DFT results

Compound, Space group, Case, Functional, Remark, Result, experimental value
TlZnCl3, No. 9, "neutral Cl vacancy (site 2 of 3), 30-atom simulation cell", DD-PBE0, doubtful, calculated widest gap in the density of states around EF 2.839 eV, -
Sb3AsS6, No. 11, "Br-on-S substitution (site 3 of 6), 1 out of 24", HSE06+D3(BJ), -, calculated widest gap in the density of states around EF 0.823 eV; calculated energy gap between occupied and unoccupied states 0.000 eV, -
TiSn3S6Se2, P3m1, -, HSE06+D3(BJ), -, calculated widest gap in the density of states around EF 1.023 eV; calculated energy gap between occupied and unoccupied states 1.023 eV, -
Cu2SiS3, No. 36, "Cd-on-Cu substitution, 1 out of 12", r²SCAN, -, calculated widest gap in the density of states around EF 0.545 eV; calculated energy gap between occupied and unoccupied states 0.543 eV, undoped Cu2SiS3 (phase not stated): band gap 2.56 eV
Mg2Cd6S3Se5, No. 8, "Sb-on-Mg substitution (site 1 of 2), 1 out of 4", MS-B86bl, "doubtful: the moment doesn't fit the electron count, so bands are partly filled on this k-mesh", calculated widest gap in the density of states around EF 0.247 eV; calculated energy gap between occupied and unoccupied states 0.000 eV, -
CsK2CdF5, Immm, "neutral F vacancy (next to 1 Cd), 36-atom cell", PBEsol, -, calculated widest gap in the density of states around EF 3.094 eV; calculated energy gap between occupied and unoccupied states 0.334 eV, -
Na2CaGeBr6, No. 146, "Se-on-Br substitution (site 1 of 2), 1 out of 18", HSE06, -, calculated widest gap in the density of states around EF 2.847 eV; calculated energy gap between occupied and unoccupied states 1.065 eV; net magnetic moment of the simulation cell (spin only) 1 Bohr magnetons; maximum site-projected spin moment 0.234 Bohr magnetons, -
GaAl5As3Sb3, No. 156, "P-on-As substitution (next to 1 Al and 3 Ga), 1 out of 12", PBE0, -, calculated widest gap in the density of states around EF 1.345 eV; calculated energy gap between occupied and unoccupied states 1.345 eV, -
Mg2V2O7, C2/c, "Ca substituting for Mg, 1 in 8", DD-r2SCANH, -, calculated widest gap in the density of states around EF 6.160 eV; calculated energy gap between occupied and unoccupied states 6.160 eV, -
MgIn2GeO6, No. 146, "neutral O vacancy (site 1 of 2), 40-atom simulation cell", CAM-B3LYP, -, calculated widest gap in the density of states around EF 4.954 eV; calculated energy gap between occupied and unoccupied states 4.954 eV, -
BaTeSe2, C2/c, "neutral Te-on-Se antisite, 32-atom cell", HISS, -, calculated widest gap in the density of states around EF 1.159 eV; calculated energy gap between occupied and unoccupied states 1.159 eV, -
ScIn2Al3N6, No. 8, "Cd-on-Al substitution (site 2 of 3), 1 out of 9", r²SCAN, -, calculated widest gap in the density of states around EF 1.703 eV; calculated energy gap between occupied and unoccupied states 0.000 eV, -
Zn2HfO4, No. 12, "S-on-O substitution (3-fold site), 1 out of 20", PBEsol, -, calculated widest gap in the density of states around EF 2.623 eV; calculated energy gap between occupied and unoccupied states 2.623 eV, -
KBrF6 (potassium hexafluorobromate), No. 166, "Cs-on-K substitution, 1 out of 8", HSE06, -, calculated widest gap in the density of states around EF 5.278 eV; calculated energy gap between occupied and unoccupied states 5.278 eV, -
Cu2CdGeSe4 (copper cadmium germanium selenide), No. 7, -, HSE06, doubtful, calculated widest gap in the density of states around EF 0.914 eV, "Cu2CdGeSe4 (tetragonal stannite, I-42m): band gap 1.2 eV (single crystal, 300 K, optical absorption)"
monoclinic InVO4, C2/m, "Ge substituting for O (site 4 of 5), 1 in 16", HSE06, -, calculated widest gap in the density of states around EF 2.475 eV; calculated energy gap between occupied and unoccupied states 2.475 eV; net magnetic moment of the simulation cell (spin only) 2 Bohr magnetons, -
InGaPSb, No. 24, -, HSE06, -, calculated widest gap in the density of states around EF 1.004 eV; calculated energy gap between occupied and unoccupied states 1.004 eV, -
HfSnS4, No. 164, "neutral Hf vacancy, 36-atom simulation cell", DD-RSH-CAM, -, calculated widest gap in the density of states around EF 1.869 eV; calculated energy gap between occupied and unoccupied states 1.869 eV, -
InGa6P7, No. 146, "Al-on-Ga substitution (site 1 of 2), doped with 8.33% aluminum", DD-r2SCANH, "doubtful: the k-points may have missed a band edge, or a crossing of bands", calculated widest gap in the density of states around EF 2.422 eV; calculated energy gap between occupied and unoccupied states 2.422 eV, -
Mg3Zn3S4Se2, No. 8, "Sb-on-Se substitution (next to 2 Mg and 2 Zn), 1 out of 6", HSE06, -, calculated widest gap in the density of states around EF 1.202 eV; calculated energy gap between occupied and unoccupied states 1.202 eV; net magnetic moment of the simulation cell (spin only) 1 Bohr magnetons; maximum site-projected spin moment 0.317 Bohr magnetons, -
titanite-type CaGe2O5, C2/c, "V substituting for Ca, 1 in 4", HSE06, -, calculated widest gap in the density of states around EF 2.251 eV; calculated energy gap between occupied and unoccupied states 1.998 eV; net magnetic moment of the simulation cell (spin only) 3 Bohr magnetons; maximum site-projected spin moment 2.399 Bohr magnetons, -
Na2TiF6, P-31m, -, DD-PBE0, -, calculated widest gap in the density of states around EF 10.70 eV; calculated energy gap between occupied and unoccupied states 10.70 eV, -
Ruddlesden–Popper Sr3Ti2O7, I4/mmm, "Sb substituting for Ti, 1 in 8", r2SCAN+D3(BJ)-ATM, "doubtful: the moment doesn't fit the electron count, so bands are partly filled on this k-mesh", calculated widest gap in the density of states around EF 2.534 eV; calculated energy gap between occupied and unoccupied states 0.000 eV, "undoped Sr3Ti2O7 (I4/mmm): band gap 3.14 eV (powder, UV-visible diffuse reflectance)"
ordered In0.2Al0.8P, No. 82, "O-on-P substitution (next to 4 Al), 1 out of 15", LDA, -, calculated widest gap in the density of states around EF 1.174 eV; calculated energy gap between occupied and unoccupied states 0.000 eV, -